First-principles data

Co₆Ir₃MoNb₂ (Pmmm), (001) in-plane biaxial strain of +1.2%; r²SCAN (remark: doubtful: the cells may be in different spin or electronic states, so their differences needn't come from the stated change); net magnetization: 0.28 μB per atom
Al₂Cd₂O₅ (R3m); GGA-PBEsol; average volume per atom: 11.7 Å^3/atom
Pd₃Pt₂Fe₃ (P-4m2), (001) in-plane biaxial strain of +1.5%; r²SCAN; net magnetization: 1.40 μB per atom
AlAsSSe₃ (P1), uniaxially strained by +1.6% along [010]; AM05; calculated minimum vertical band gap: 1.176 eV
MgBa₅ (P4/mmm); r²SCAN; density of states N(E) averaged over approximately EF ± 0.2 eV: 1.567 states/eV per atom; isotropic shear modulus μ (Hill approximation): 4.67 GPa; Hill-averaged Young's modulus: 11.99 GPa; energy relative to the C2/m phase: -10.24 meV per atom; polycrystalline Poisson's ratio ν (Hill average): 0.285; aggregate compressional wave velocity VP: 2.157 km s⁻¹
In₂Sc₂As₃F₃ (C2); PET-MAD-S 1.6+D3(BJ) (machine-learned potential); average volume per atom: 21.6 Å^3/atom
PtAg6 (I4/mmm); EAM (force field); minimum optical phonon frequency ω_min at the Γ point (imaginary modes negative): 42.14 cm-1
AlFe₂B₂ MAB phase, under biaxial strain of +2.4% in the (001) plane, other dimensions fixed; GGA-PBEsol; average nearest-neighbor distance: 2.032 angstrom; shortest center-to-vertex distance in the Al coordination polyhedron: 2.330 angstrom; longest Al–neighbour distance in the first coordination sphere: 2.330 angstrom
Al₅CoGd (P4/mmm); HSE; net magnetization: 1.01 μB per atom
hexagonal SnPt, (11-20) in-plane biaxial strain of +1.5%; BEEF-vdW; average volume per atom: 21.6 Å^3/atom; vs experiment: unstrained SnPt (P63/mmc): volume = 19.81 Å³/atom (diffraction)
V₃Se₂Te₄ (P3m1), magnetic ordering: ferromagnetic; rev-vdW-DF2; net magnetization: 0.28 μB per atom
VMnCoNi (Pmmm); r²SCAN (remark: doubtful: it relaxed to a cell whose proportions differ from the given one's by over 8%); formation enthalpy: -0.19 eV atom⁻¹
Co₃Ir (Imm2), under biaxial strain of +1.6% in the (001) plane, other dimensions fixed; GGA-PBEsol; density of states N(E) averaged over approximately EF ± 0.2 eV: 1.055 states/eV per atom; Fermi velocity averaged over the Fermi surface: 2.818 10⁵ m/s; spin polarisation of the electronic states near the Fermi level: -26.53 %; largest single-site spin moment (m_max): 1.716 Bohr magnetons; E_strain: 10.83 meV per atom; average in-plane normal stress (+ tensile, − compressive): 9.320 GPa
SnGe₂SeTe₂ (P-3m1); PET-MAD-S 1.6 (machine-learned potential); minimum optical phonon frequency ω_min at the Γ point (imaginary modes negative): -91.93 cm-1
HCl3 (P21/m); rev-vdW-DF2; average volume per atom: 23.3 Å^3/atom
Ag₄TeO₄S (P2₁3), at 5 gigapascals; r²SCAN; reciprocal of the direction-averaged inverse hole effective mass: 4.534 m₀
MgSe2 (P-3m1); LDA (VWN) (remark: doubtful); density of states N(E) averaged over approximately EF ± 0.2 eV: 0.678 states/eV per atom
ZnNaCs₂F₆ (Fm-3m), (111) in-plane biaxial strain of -1%; GGA-PBEsol; E_strain: 0.760 meV per atom; average in-plane normal stress (+ tensile, − compressive): -0.775 GPa
AuCu₂Ag₅ (Amm2); MACE-MPA-0 (machine-learned potential); bulk modulus: 94 GPa
SnCaO₃ (R-3), (0001) in-plane biaxial strain of -1.5%; r²SCAN; E_strain: 6.218 meV per atom; average in-plane normal stress (+ tensile, − compressive): -4.731 GPa
SnCd₂Pb₂Se₅ (Cm), lattice parameters set to Pb₂Cd₂ZnSe₅ values; HSE; average nearest-neighbor distance: 2.683 angstrom; avg. NN distance at the Sn site (4 neighbors): 2.800 angstrom
C₂₃H₁₁F₅O₂S₂ (P-1), at 1 gigapascals; HSE06+D3(BJ) (remark: without LO-TO splitting); highest phonon wavenumber at q = 0 (without LO–TO splitting): 3303 cm-1
CuAgIn2S3Te (Cm); r²SCAN; formation enthalpy: -0.53 eV atom⁻¹
PbZnTe₂ (P4/mmm); SG4 (remark: without LO-TO splitting); highest phonon wavenumber at q = 0 (without LO–TO splitting): 126 cm-1